Computed values

Task: estimate the r²SCAN result for monoclinic ZnV2O6 (Pm).
Answer: total (electronic + ionic) dielectric constant 10.0
As measured, ZnV2O6 (C2/m) has a static permittivity of 14.6 (polycrystal, microwave dielectric measurement).

Task: estimate the r2SCAN+D3 result for alpha-BiB3O6 (C2).
Answer: volume 11.0 A^3/atom
In experiments on it, the volume is 11.13 Å³/atom (diffraction).

Q: What does derived from perturbation theory for the dielectric response (r2SCAN) give for rhombohedral AuScGeTe3 (R3m)?
A: The highest principal index of refraction is 5.07 and the mean Born dynamical charge on Ge is 4.76 e.

Q: What does r²SCAN give for hexagonal MgCu2Si (P6_3/mmc)?
A: The hyperbolic bandwidth is 0.00 eV, the C* (CIE L*C*h) is 2, the L* value is 77, the CIE a* is -1, the colour coordinate b* is 1 and the lowest principal plasma energy is 4.64 eV.